| crystal | space group | case | theory | result | expt. |
|---|---|---|---|---|---|
| NaSrTa2O6 | Cmmm | - | MACE-MPA-0 (machine-learned potential) | bulk modulus 160 GPa | - |
| HfTa₃ | P6̄m2, hexagonal | - | LDA | density of states within about 0.2 eV of the Fermi level 1.254 states/eV per atom; mean Fermi velocity 3.990 10⁵ m/s | - |
| Pd₄AuAgSn₄ | Pm, monoclinic | strained +3% in shear between [100] and [010] | LAK | density of states within about 0.2 eV of the Fermi level 0.302 states/eV per atom | - |
| Cs₂SnI₆ | Fm3̄m, cubic | under uniaxial strain of -2% in the [001] direction | LDA | energy relative to the unstrained cell 0.506 meV/atom; uniaxial stress, positive in tension -0.207 GPa | - |
| wurtzite InP | P63mc | - | AM05 | calculated smallest direct gap 0.488 eV | InP (P63mc): band gap = 1.42 eV (nanostructure, 300 K, photoluminescence) |
| ScAlO₃ | R32, rhombohedral | - | PBE | calculated smallest direct gap 4.484 eV | - |
| InSb3Se2Te4 | Pm | - | PBE+D3(BJ) | mean distance from the In site to its 6 nearest neighbours 2.921 Å | - |
| Ge₂SiN₄ | Cc, monoclinic | biaxially strained by -4.5% in the (010) plane, cell otherwise fixed | PBE0@PBE | calculated band gap 5.3 eV | - |